DFT results

## Li2CO3 [C2/m]
MACE-MPA-0+D3(BJ) (machine-learned potential) results
volume per atom: 9 Å³/atom
experiment: Li2CO3 (C2/c): volume = 9.74 Å³/atom (diffraction)

## 4H-Ge, (0001) facet, slab thickness 19.7 Å, H-passivated
r2SCAN+D3(BJ) results
ionization potential (IP): 4.4 eV

## HfSSe [C2/m], 2D form, 2-layer
DFT-LDA results
ionization potential (IP): 5.9 eV

## GaAl4P5 [I-4], (1 0 0) facet, 17.3-Å-thick slab
GGA-PBE results
remark: doubtful: it includes the strain energy of another functional's geometry
E_surf: 1.5 J/m2

## WTiSe2Te2 [P-6m2]
rev-vdW-DF2 results
near-Fermi-level density of states (DOS, window half-width ≈ 0.4 eV): 0.500 states/eV per atom

## HfZrTaSe6 [Cm], 2D form, 1 layer thick
PBE+D3(BJ) results
cleaving energy: 0.5 J/m2

## TaNb3 [Fm-3m]
GGA-PBEsol results
longitudinal wave velocity of the polycrystalline aggregate: 4.769 km s⁻¹
shear sound speed (polycrystalline): 2.019 km s⁻¹
Debye temperature (elastic): 261.6 K

## hexagonal GaS, 2D form, 2-layer
HSE06@PBE results
computed energy band gap: 2.8 eV
experiment: GaS (hexagonal layered, P63/mmc): optical gap = 3.02 eV (few layers, film, 2 layers, UV-visible absorption spectroscopy)

## InAl3C3 [P-6m2], neutral Al self-interstitial (Al_i), 28-atom supercell, elemental reference states
GGA-PBEsol results
defect formation enthalpy ΔH_f: -1.0 eV

## Sc2GaAlN4 [P4/mmm], (1 1 0) facet, 6.5-Å-thick slab
GGA-PBE results
computed smallest valence-to-conduction band gap at the same k-point: 0.297 eV

## In3GaSe3S [Pm]
r2SCAN+D3(BJ) results
volume per atom: 27 Å³/atom

## InBr3 [C2/m], 2D form, 2-layer
GGA-PBE results
computed energy band gap: 2.8 eV

## CrNbSe2S2, 2D form
PW91 results
net magnetization: 0.4 μ_B/atom

## Hf3Si3P8 [Imm2], Zr-for-Hf substitution (Zr_Hf) (site 1 of 2), 1/6 substitution
GGA-PBEsol results
near-Fermi-level density of states (DOS, window half-width ≈ 0.4 eV): 0.342 states/eV per atom

## Sr7Mg [P-6m2]
PBE+D3(BJ) results
remark: doubtful
near-Fermi-level density of states (DOS, window half-width ≈ 0.4 eV): 1.268 states/eV per atom

## paratellurite (TeO2), neutral Te vacancy (V_Te), 24-atom cell, Te-rich growth conditions
GGA-PBEsol results
defect formation enthalpy ΔH_f: 5.3 eV